Computed values

MgMnSeTe (Pm), +2% uniaxial strain along [001]; DFT (PBEsol); average volume per atom 22.2 Å3/atom
tetragonal ordered Hf₀.₂₅Zr₀.₇₅Se₂ (P4̄m2, tetragonal); HSE06@PBE; calculated VBM–CBM gap 1.28 eV
monoclinic Ce₃ZrO₈ (cerium zirconium oxide) (C2/c, monoclinic), +1.2% biaxial strain in the (010) plane; r2SCAN0; calculated VBM–CBM gap 4.52 eV
SnSe (tin selenide), 2D slab; DFT (PBEsol) (remark: doubtful: the k-points may have missed a band edge, or a crossing of bands); E_vac − E_VBM 4.21 eV
cubic ordered Sr₀.₅Ca₀.₅HfO₃ (Fm3̄m, cubic); MACE-MPA-0 (machine-learned potential); average volume per atom 14.0 Å3/atom
hexagonal Ba₂Ag₂PBi (P6̄m2, hexagonal); DFT (PBE) (remark: doubtful); N(E) within ~0.2 eV of EF 0.088 states/eV per atom
cubic intermetallic LiAg₇ (Fm3̄m, cubic); GFN1-xTB (tight binding); K0 95 GPa
orthorhombic intermetallic IrCo₂Ni (Pmm2, orthorhombic); PET-OMat-S (machine-learned potential); min. optical phonon freq. at Γ (imag. as negative) 118.7 cm-1
monoclinic Na₂Ti₇Cr₂O₁₉ (sodium titanium chromium oxide) (C2/m, monoclinic); PBE+U; highest spin magnetic moment among all atomic sites 2.210 μ_B
B2 NiAl (Pm3̄m, cubic), +2.4% uniaxial strain along [001]; DFT (PBEsol) (remark: without LO-TO splitting); highest Γ-point phonon frequency 302 cm-1
rhombohedral LaFeO3 (R-3c), at 4 GPa; DFT (PBE); hole eff. mass (directional harmonic avg.) 0.604 m_0; highest spin magnetic moment among all atomic sites 3.882 μ_B; vs observed: LaFeO3 (Pnma) at ambient pressure: ordered moment 4.4 μB (for Fe, 110 K, neutron powder diffraction)
cubic perovskite BaRuO₃ (Pm3̄m, cubic), +1.5% shear strain between [110] and [001]; MACE-MPA-0 (machine-learned potential); energy relative to the unstrained structure 0.698 meV per atom; shear stress σs 1.116 GPa